Calculated properties

When MgC₂ (magnesium dicarbide) (space group P4₂/mnm) is calculated with evGW0@r²SCAN, the calculated direct gap Eg,dir is 5.147 eV.
We ran HSE06 on MgP₄ (magnesium tetraphosphide) (space group P2₁/c) (pressure: 5 GPa) and found that its calculated direct gap Eg,dir is 1.112 eV.
We ran PBEsol on LiTaRuPb (space group F4̄3m) and found that its low-frequency dielectric constant is 42.
When ZrNi₂Si₂ (space group I4/mmm) (-2.25% equibiaxial strain in (110)) is calculated with r²SCAN, the near-Fermi-level density of states (DOS, window half-width ≈ 0.2 eV) is 0.530 states/eV per atom, the strain energy Es is 14.55 meV per atom and the average in-plane stress (tensile positive) is -7.664 GPa.
When WMoIrAl (space group Pmmm) is calculated with r²SCAN, the near-Fermi-level density of states (DOS, window half-width ≈ 0.2 eV) is 0.450 states/eV per atom, the orientationally averaged unscreened plasma frequency is 4.734 eV and the ρ × λ (directional average) is 12.26 10⁻¹⁶ Ω m².
We ran HSE06 on InN (indium mononitride) (-3% equibiaxial strain in (101̄0)) and found that its calculated direct gap Eg,dir is 0.729 eV. When unstrained InN (P63mc) is measured, the band gap is 0.7 eV (300 K, direct).
We ran HSE06 on HfTiCoNi (space group Amm2) and found that its calculated band gap Eg is 0.0 eV.
When CaMn₂NP (space group Cmcm) is calculated with mBEEF (remark: doubtful: it includes the strain energy of another functional's geometry), the E_f is -0.7 eV/atom.
We ran MACE-MPA-0 (machine-learned potential) on Y₃CuZn₂ (space group P4/mmm) and found that its cell volume per atom is 22 Å³ per atom.
When Na2Li2Zn2Se3S (space group Cm) is calculated with HSE06, the calculated band gap Eg is 2.1 eV.
We ran PBEsol on LaCuNiGe₂ (space group I4̄m2) (lattice fixed to that of LaCuAuGe₂) and found that its phonon-limited in-plane resistivity ρab at 300 K is 31.09 μΩ·cm, its phonon-limited resistivity along the c axis at 300 K is 17.80 μΩ·cm, its e-ph coupling constant is 0.440 and its 300 K electron mean free path is 5.966 nm.
When Zr6Sn2O (space group P-3m1) is calculated with PBEsol, the E_f is -1.0 eV/atom.
When InAu₂AsTe₄ (space group P1) is calculated with PBEsol, the D_calc is 7.503 g/cm³ and the mean nearest-neighbor separation is 2.658 Å.
We ran HSE12s on Ta2C (space group P-31m) and found that its cell volume per atom is 14 Å³ per atom. Measurements on Ta2C (P-3m1) find a volume of 13.77 Å³/atom (293 K, diffraction).
We ran PBEsol on ordered Sr₀.₅Ca₀.₅Ag₂ (space group Cm) and found that its near-Fermi-level density of states (DOS, window half-width ≈ 0.4 eV) is 0.384 states/eV per atom, its highest Gamma-point phonon wavenumber of the calculated cell is 165.1 cm⁻¹ and its energy of mixing ΔE_mix (reference states: CaAg₂ and SrAg₂, both in space group Imma) is 6.133 meV per atom.
When HgMg₅S₃Se₃ (space group P3m1) is calculated with LDA, the calculated direct gap Eg,dir is 1.275 eV.
When BeCdHgZnS4 (space group Pm) is calculated with HSE06, the calculated direct gap Eg,dir is 2.291 eV, the directionally averaged hole effective mass (harmonic mean) is 0.429 m_0, the polycrystalline shear modulus in the Voigt-Reuss-Hill approximation is 28.62 GPa, the aggregate Young's modulus Y (VRH) is 75.56 GPa, the νH is 0.320 and the polycrystalline longitudinal sound velocity is 4.604 km s⁻¹.
We ran HSE06 on GeP₂ (germanium diphosphide) (space group Pa3̄) (pressure: 8 GPa) and found that its near-Fermi-level density of states (DOS, window half-width ≈ 0.4 eV) is 0.145 states/eV per atom.
We ran HISS on FeSi (space group P6/mmm) (on the lattice of FeGe) and found that its calculated band gap Eg is 0.0 eV. When unstrained FeSi (cubic, P213) is measured, the band gap is 0.06 eV (approximate, below 100 K; gap closes at higher temperature).
When hexagonal mercury monoxide (+4.5% equibiaxial strain in (112̄0)) is calculated with r²SCAN+D3(BJ), the cell length a is 3.679 Å, the c lattice constant is 9.155 Å, the D_calc is 10.49 g/cm³ and the lattice strain Δd/d0 of the (112̄0) planes is -3.564 %. In experiments on unstrained HgO (trigonal, P3121), a = 3.577, c = 8.681 Å and the density is 11.14 g/cm³.
We ran r²SCAN on La₃Zn₃Si₂Ge (space group R32) and found that its near-Fermi-level density of states (DOS, window half-width ≈ 0.4 eV) is 0.596 states/eV per atom, its highest Gamma-point phonon wavenumber of the calculated cell is 328.0 cm⁻¹ and its energy of mixing ΔE_mix (reference states: LaZnSi and LaZnGe, both in space group P6̄m2) is -0.796 meV per atom.
When La2SbSe (space group P4/mmm) is calculated with LDA (remark: without LO-TO splitting), the maximum zone-center phonon frequency (no LO-TO splitting) is 178 cm⁻¹.
When BaSrAlNbO₆ (space group F4̄3m) is calculated with PBEsol, the Debye temperature (elastic) is 611.5 K.
We ran PBEsol on CdCN₂ (cadmium carbodiimide) (space group R3̄m) ([11̄00] axis strained uniaxially by +0.75%) (remark: doubtful) and found that its c-axis component of the lattice thermal conductivity tensor at 300 K is 7.382 W/(m K).